We ran r2SCAN meta-GGA on Ca2AgAu2 (Immm) and found that its formation energy is -0.7 eV atom⁻¹.

We ran r2SCAN+rVV10 on Al2GeMgN4 (I-42m, tetragonal) and found that its net magnetization is 0.0 μB/atom.

We ran r2SCANh on Mg25S32Zn7 (P-43m, cubic) (no spin) and found that its cell volume per atom is 22 Å^3/atom.

When AgAu7 (Fm-3m, cubic) is calculated with r2SCAN+rVV10, the ρ is 17.97 g/cm3, the signed distance to the hull of all other phases (positive above) is 0 meV/atom, the cohesion energy is 3.76 eV atom⁻¹ and the DOS at EF is 0.26 per eV per atom.

When the (11-22) surface of CGe3Nb5 (P63/mcm, hexagonal) is calculated with r2SCAN meta-GGA, the specific surface energy is 2.0 J/m².

We ran GGA-PBEsol on N8Zr7 (P-1, triclinic) and found that its B0 is 239 GPa.

When BaCu2S2 (Pnma, orthorhombic) is calculated with HSE06+D3, the formation energy is -1.2 eV atom⁻¹.

When double perovskite BiLuO6Sr2 is calculated with derived from HSE06, and from the study of self-trapping (r2SCAN, with the carrier's self-interaction removed), with any spin-orbit correction, the calculated bandgap with any SOC correction, minus the depth of the hole polaron level is 2.59 eV.

When CuF40In8Mg7 (P-1, triclinic) is calculated with r2SCAN meta-GGA (remark: the magnetic order is undecided), the net magnetization is 0.0 μB/atom.

We ran a search for hops corrected in HSE06 (with a learned potential, which alone relaxed some or all structures) on LaN3Ta (P21/c, monoclinic) (remark: here with no correction for the supercell's size) and found that its HSE06 migration barrier of interstitial Cu along the lowest-energy path is 1.193 eV.

When AlTaO4 (Pbcn) is calculated with r2SCAN+rVV10, the cell volume per atom is 10 Å^3/atom. As measured, it has a volume of 10.06 Å³/atom (diffraction).

We ran r2SCAN+U, with faces that a learned potential relaxed and DFT didn't on β-O4TeV (P21/c, monoclinic) (face: (0 1 0)) and found that its 5 nm particle formation energy from slabs optimized with a machine learning potential rather than DFT is -1.749 eV atom⁻¹.

When ordered Mg0.4Cd0.2Zn0.4Se (Imm2, orthorhombic) is calculated with r2SCANh, the calculated smallest valence-to-conduction band separation at the same k-point is 2.54 eV, the ρ is 4.52 g/cm3 and the signed distance to the hull of all other phases (positive above) is 13 meV/atom.

We ran r2SCAN meta-GGA on Ga8Mg3Na (P3m1, trigonal) and found that its net magnetization is 0.0 μB/atom.

When Hg2O7Sb2 pyrochlore is calculated with r2SCAN+rVV10, the modulus of rigidity is 83 GPa and the modulus of elasticity is 215 GPa.

We ran r2SCAN meta-GGA on the (103) surface of MnMoZr (Imma, orthorhombic) (remark: on (103), N next to Mn and Zr, H to Zr) and found that its DFT-r2SCAN reaction barrier for NH3 dissociation from the adsorbed molecular precursor is 0.96 eV and its r2SCAN transition-state energy for NH3 dissociation is -0.212 eV.

We ran the study of adsorption in HSE06 (starting from r2SCAN's structures) on the (151) surface of GaSiTi (Cmcm, orthorhombic) and found that its OH adsorption energy (HSE06) is -1.24 eV, its chlorine adsorption energy calculated with the HSE06 hybrid functional is -1.75 eV and its HSE06 adsorption energy difference E_ads(Cl) − E_ads(OH) is -0.514 eV.

When Na2S3Zr (C2/m, monoclinic) is calculated with DD-r2SCANH with spin-orbit coupling, the DD-r²SCANH Eg(min. direct) − Eg(fundamental) is 0.18 eV.

We ran r2SCAN meta-GGA on ThGe2 (Cmmm) and found that its equilibrium crystal shape (ECS) elongation is 1.07, its particle flatness (Wulff model) is 1.192, its dominant facet family's share of the equilibrium crystal shape (ECS) area is 24 %, its Wulff-shape surface energy Σγ_hkl A_hkl/ΣA_hkl is 1.08 J/m², its formation energy of a 5 nm nanoparticle is -0.473 eV atom⁻¹ and its sphericity (Wulff construction) is 0.95.

When F6HfZn (R-3, rhombohedral) is calculated with r2SCAN+rVV10, the m*_DOS,e is 0.57 mₑ, the hole DOS mass is 11.03 mₑ, the smallest vertical gap to the next band up among states near the conduction band edge is 0.85 eV, the smallest principal value of the conduction-band effective mass tensor is 0.55 mₑ, the effective electron mass mn* in the direction of largest mass is 0.59 mₑ and the abs(Ec↑ − Ec↓) is 0.00 eV.

We ran the study of doping limits (r2SCAN, against HSE06's band edges) on A-type Nd2O3 and found that its E_CBM − E_pin for n-type doping is -0.19 eV and its p-type dopability limit above the valence band edge is 1.09 eV.

When Zr2Ir (I4/mcm) is calculated with GGA-PBEsol, the B0 is 143 GPa.

When Ag2Cs3Hg7 (I4/mmm, tetragonal) is calculated with r2SCAN+rVV10, the net magnetization is 0.0 μB/atom.

We ran r2SCAN+rVV10 on interstitial N in Ag2BeSnTe4 (I-42m) and found that its single-atom nitrogen binding energy in the host is -1.78 eV, its relaxation volume of one N interstitial is 2.2 Å³ and its change in total magnetization of the cell upon insertion of one N atom is 0.00 μ_B.